Computed values

With r2SCAN+rVV10, we obtain for D03 Fe3Ge (-1.2% axial strain in the [111] direction) a calculated band gap of 0.00 eV. Calculations on Ag2Sc2C [R-3m] with PBEsol yield a cell volume per atom of 16.7 A^3/atom. With r²SCAN, we obtain for Pt3MoMg2 [P4/mmm] a cell volume per atom of 15.4 A^3/atom. Calculations on Ti2C [P42/mnm] with r²SCAN yield an electron-phonon resistivity at 300 K of 26.5 μΩ cm. With r²SCAN, we obtain for CdGePAs [I212121] a calculated band gap of 0.67 eV. With optB88-vdW, we obtain for Cr2FeS4 [C2/m] ((001)-plane biaxial strain: -2.4%, cell clamped out of plane) an electronic density of states near the Fermi level (within about 0.2 eV) of 0.656 states/eV per atom. With HSE06, we obtain for YPd [Cmcm] a cell volume per atom of 22.4 A^3/atom. As measured, unstrained InP (zincblende, F-43m) has a highest zone-centre phonon of 308.2 cm⁻¹ (4.2 K, quoted from earlier work). Calculations on zinc-blende InP [F-43m] (+2% biaxial strain in the (110) plane) with HSE06 (remark: without LO-TO splitting) yield a highest optical phonon frequency at Γ of 293 cm-1.